Simulation summary

formula, space group, case, functional, remark, result, measured
Sn4Ge7Si, "P3m1, No. 156", biaxially strained by -1.6% in the (0001) plane, PET-OMAD-S (machine-learned potential), -, average volume per atom 25.7 Å³ per atom, -
HfSiC2, P3m1, -, DFT (PBE), doubtful, reciprocal of the direction-averaged inverse hole effective mass 1.308 m_0, -
La2Cl3I3, "Amm2, No. 38", uniaxially strained by -0.75% along [100], optB88-vdW, -, calculated minimum direct energy gap 1.904 eV, -
C14 Al2Hf, -, biaxially strained by +3% in the (0001) plane, DFT (r2SCAN), -, lattice strain perpendicular to the (0001) planes -1.566 %, -
Zr3Al3C5 (zirconium aluminum carbide), "P6_3/mmc, No. 194", "-1.5% [1-100] uniaxial strain, lateral dimensions fixed", DFT (PBE), -, mean distance to the closest neighbouring atom 2.135 angstrom; shortest C nearest-neighbour distance 1.922 angstrom; maximum distance from C to its first-shell neighbors 2.374 angstrom, -
ZnSe (zinc selenide), -, biaxially strained by +1% in the (111) plane, WC, -, average volume per atom 22.6 Å³ per atom, unstrained ZnSe (F-43m): volume 22.76 Å³/atom (diffraction)
Pb2ZrRuO6 (lead zirconium ruthenium oxide), "Fm-3m, No. 225", at the lattice parameters of Ba2ZrRuO6, DFT (PBEsol), -, average DOS within approximately ±0.2 eV of the Fermi level 0.298 states/eV per atom; spin polarization near EF -81.72 %; largest local magnetic moment (spin contribution) 1.372 Bohr magnetons, -
SrHfP2 (strontium hafnium phosphide), "R-3m, No. 166", at 1.5 GPa, DFT (LDA), -, average DOS within approximately ±0.2 eV of the Fermi level 0.160 states/eV per atom; average band velocity magnitude at EF 6.285 10⁵ m/s, -
In2SbAs, "P-4m2, No. 115", -, PET-OMAD-S (machine-learned potential), -, average volume per atom 31.4 Å³ per atom, -
CuO (copper oxide), "P4_2/mmc, No. 131", -, DFT (r2SCAN), -, average DOS within approximately ±0.2 eV of the Fermi level 0.533 states/eV per atom; average band velocity magnitude at EF 3.103 10⁵ m/s, -
CuCoAl2, P4/mmm, -, PET-OMat-S (machine-learned potential), -, modulus of rigidity (Hill average) 62.89 GPa; Young's modulus (Voigt–Reuss–Hill average) 164.6 GPa; single-crystal elastic constant C11 265.0 GPa; single-crystal elastic constant C12 46.76 GPa; single-crystal elastic constant C13 122.5 GPa; single-crystal elastic constant C33 180.4 GPa, -
intermetallic PtNi5, "P2/m, No. 10", uniaxially strained by +1.5% along [010], DFT (PBE), -, average volume per atom 11.9 Å³ per atom, -
Al2AsSb, "P4/mmm, No. 123", at 1 GPa, DFT (PBEsol), -, average volume per atom 20.6 Å³ per atom, -
NaH (sodium hydride), "Fm-3m, No. 225", biaxially strained by -1% in the (001) plane, DFT (LDA), without LO-TO splitting, highest phonon wavenumber at q = 0 (without LO–TO splitting) 594 1/cm, "unstrained NaH (Fm-3m): highest zone-centre phonon 500.3 cm⁻¹ (powder, zone-centre TO phonon)"
Cd2HfTiO6 (cadmium hafnium titanium oxide), "I4/m, No. 87", -, SevenNet-0 (machine-learned potential), -, average volume per atom 12.2 Å³ per atom, -
InGa3Al2N6 (indium gallium aluminum nitride), "P-4m2, No. 115", biaxially strained by -0.75% in the (110) plane, DFT (PBE), -, length of lattice vector a 3.237 angstrom; c 13.66 angstrom; theoretical density 5.358 g/cm3; mean distance to the closest neighbouring atom 1.956 angstrom; shortest In nearest-neighbour distance 2.139 angstrom; maximum distance from In to its first-shell neighbors 2.139 angstrom, -
ω-Ti, -, -, MS2, -, average volume per atom 16.9 Å³ per atom, Ti (P63/mmc): volume 17.64 Å³/atom (diffraction)
InGaP2 (indium gallium phosphide), "P3m1, No. 156", -, DFT (PBEsol), -, single-crystal elastic constant C33 159.9 GPa; single-crystal elastic constant C44 32.49 GPa; ν_VRH 0.272; estimated Vickers hardness (empirical correlation) 5.949 GPa; aggregate compressional wave velocity VP 5.278 km s⁻¹; polycrystalline transverse sound velocity 2.955 km s⁻¹, -
CaMnO2 (calcium manganese oxide), "C2/m, No. 12", biaxially strained by -2.4% in the (001) plane, PET-OMat-S (machine-learned potential), -, average volume per atom 12.3 Å³ per atom, -
MgZnO2 (magnesium zinc oxide), "P-6m2, No. 187", biaxially strained by -1.5% in the (10-10) plane, PBE+U, -, calculated minimum direct energy gap 2.532 eV, "MgZnO2 (alloy, P63mc): band gap 4.5 eV (film)"
CoZnO2, Cm, -, DFT (PBEsol), -, formation enthalpy -1.05 eV atom⁻¹, -
intermetallic AgBi2, "P2_1/m, No. 11", -, MACE-MPA-0 (machine-learned potential), -, compression modulus 46 GPa, -
InAlZnO4 (indium aluminum zinc oxide), "R3m, No. 160", biaxially strained by +1% in the (0001) plane, DFT (LDA), doubtful, reciprocal of the direction-averaged inverse hole effective mass 1.931 m_0, -
Ag, -, -, DFT (PBEsol), -, average volume per atom 16.6 Å³ per atom, "volume 17.05 Å³/atom (293 K, diffraction)"